We ran DFT (PBEsol) on cubic perovskite BZO (under a pressure of 8 GPa, starting symmetry R3m) and found that its ρ is 6.524 g/cm3, its average nearest-neighbour interatomic distance is 2.235 Å and its minimum distance from Zr to any other atom is 2.064 Å. In experiments on BaZrO3 (Pm-3m) at ambient pressure, the density is 6.26 g/cm³ (pycnometry).
When hcp Co (P63/mmc) (at 15 GPa) is calculated with DFT (PBEsol), the atomic volume is 10 Å³ per atom. In experiments on Co (P63/mmc) at ambient pressure, the volume is 11.07 Å³/atom (diffraction).
We ran DFT (r2SCAN) on Ta₂WSi₆ (No. 21) and found that its E_f is -0.4 eV/atom.
When fluorite-type CoSi2 (Fm-3m) (+1.6% biaxial strain in the (001) plane) is calculated with DFT (PBEsol), the ρ is 5.036 g/cm3, the average nearest-neighbour interatomic distance is 2.311 Å, the minimum first-shell distance around Co is 2.311 Å, the maximum first-shell bond length around cobalt is 2.311 Å and the perpendicular strain ε⊥ along the (001) normal is -1.902 %. Measurements on unstrained CoSi2 (cubic, Fm-3m) find a density of 4.95 g/cm³.
When TiMoN₂ (No. 164) (pressurized to 10 GPa) is calculated with MACE-MPA-0 (machine-learned potential), the atomic volume is 10 Å³ per atom.
When InAl₃O₆ (No. 146) (ordered R3 structure with 50% unlike-atom pairs) is calculated with DFT (PBEsol), the atomic volume is 9 Å³ per atom.
We ran SevenNet-l3i5 (machine-learned potential) on Mg₂Ti₃O₈ (No. 186) (+1.5% uniaxial strain parallel to [0001]) and found that its strain energy Es is 1.050 meV atom⁻¹ and its uniaxial stress σ (positive in tension) is 2.014 GPa.
We ran DFT (PBE) on TiVO4 (I-4m2) (+1% biaxial strain in the (110) plane) and found that its magnetic moment per atom is 0.2 μB/atom.
We ran DFT-LDA on MgZnO2 (P-4m2) (+5.4% shear strain between [100] and [001]) and found that its softest optical mode frequency at q = 0 (negative if unstable) is 186.0 cm^-1, its relative permittivity εr (electronic contribution, averaged over directions) is 3.725 and its zero-frequency electronic refractive index (directional average) is 1.930.
We ran DFT (PBE) on CoNiC₂ (No. 38) and found that its atomic volume is 8 Å³ per atom.
We ran r2SCAN+D3(BJ) on Td-tantalum iridium tetratelluride (ε_biax = -1% in the (001) plane) and found that its maximum first-shell bond length around tellurium is 2.886 Å and its perpendicular strain ε⊥ along the (001) normal is 0.920 %.
When HfTaWC (No. 187) is calculated with PW91, the E_f is -0.2 eV/atom.
We ran DFT (PBEsol) on HgMnSSe (No. 8) (+4.5% biaxial strain parallel to (001), zero out-of-plane strain) and found that its average nearest-neighbour interatomic distance is 2.483 Å, its minimum first-shell distance around Mn is 2.383 Å and its maximum first-shell bond length around manganese is 2.593 Å.
We ran SevenNet-0 (machine-learned potential) on HfZr₃C₄ (No. 221) and found that its atomic volume is 13 Å³ per atom.
We ran DFT (PBE) on BaPtCd (P-6m2) and found that its stiffness matrix element C13 is 25.21 GPa, its stiffness matrix element C33 is 48.70 GPa, its stiffness matrix element C44 is 17.49 GPa and its Hill-averaged Poisson ratio is 0.397.
When Ti₂S₂Te (No. 109) is calculated with DFT (PBE), the E_f is -0.9 eV/atom.
When B1 gallium(III) nitride (ε_biax = -1.5% in the (001) plane) is calculated with GFN1-xTB (tight binding), the softest optical mode frequency at q = 0 (negative if unstable) is -67.68 cm^-1.
When InGaN₂ (No. 26) (+0.75% uniaxial strain parallel to [010]) is calculated with HSE06@PBE, the calculated band gap is 1.5 eV. Measurements on In0.5Ga0.5N (alloy, wurtzite, P63mc) find a band gap of 1.75 eV (film, 295 K, optical absorption).
We ran DFT (PBE) on WMoSe2Te2 (P21/m) (+0.8% biaxial strain in the (001) plane) and found that its DOS near EF (about ±0.4 eV) is 0.315 states/eV per atom.
We ran DFT (PBEsol) on CdZnO2 (P3m1) (-1.5% biaxial strain in the (0001) plane) and found that its strain energy Es is 2.872 meV atom⁻¹ and its mean in-plane stress (negative in compression) is -2.087 GPa.
When a sheet of WSSe (under an in-plane biaxial strain of +1.5%) is calculated with DFT (PBEsol) (remark: doubtful), the electron affinity is 4.2 eV.
When zirconium oxide (No. 29) is calculated with DFT (PBE), the maximum first-shell bond length around zirconium is 2.300 Å.
We ran GFN1-xTB (tight binding) on SnGe₂Si₂ (No. 160) (ε_biax = -3.6% in the (0001) plane) and found that its atomic volume is 24 Å³ per atom.
When HfSnS₄ (No. 156) ([11̄00], [112̄0] shear strain component = +2.25%) is calculated with HSE06@PBE, the calculated smallest direct gap is 2.648 eV.